* In2Te5 (I4/m): DFT-PBE bulk modulus B 12 GPa
* cubic BaCl2 (Fm-3m): SevenNet-0 (machine-learned potential) bulk modulus B 27 GPa [experiment: BaCl2 (Pnma): bulk modulus = 47.2 GPa]
* TiPN3 (Amm2): AM05 bulk modulus B 183 GPa
* CuAu-ordered GaAlN2: PET-OMAD-S (machine-learned potential) bulk modulus B 188 GPa
* NaAg2AsS4 (I-42m): SevenNet-l3i5 (machine-learned potential) bulk modulus B 35 GPa
* In2GaBAs4 (I-4): PET-OMAD-S (machine-learned potential) bulk modulus B 69 GPa
* rocksalt NbC: DFT-PBEsol bulk modulus B 322 GPa [experiment: bulk modulus = 281 GPa (powder, synchrotron X-ray diffraction in a diamond anvil cell to 38 GPa)]
* LiBiO3 (R3c): DFT-PBEsol bulk modulus B 97 GPa
* Nb (Im-3m): DFT-PBE bulk modulus B 168 GPa [experiment: bulk modulus = 170.3 GPa (bcc)]
* NbMoN2 (P-3m1): PET-OMat-S (machine-learned potential) bulk modulus B 320 GPa
* CuGaTe2 (P4/mmm): DFT-PBEsol bulk modulus B 71 GPa [experiment: CuGaTe2 (chalcopyrite, I-42d): bulk modulus = 44 GPa]
* Sn5Si3 (P-43m): DFT-PBEsol bulk modulus B 55 GPa
* Al2GeO5 (Pnma): rigid-ion Morse (force field) bulk modulus B 163 GPa
* rocksalt CeS, using the LaS cell parameters: MACE-MPA-0 (machine-learned potential) bulk modulus B 49 GPa [experiment: unstrained CeS (Fm-3m): bulk modulus = 82 GPa (static compression)]
* Cu2GaAlO4 (P-3m1): DFT-r2SCAN bulk modulus B 182 GPa
* InGa2SbAs2 (P3m1): PET-OMAD-S (machine-learned potential) bulk modulus B 54 GPa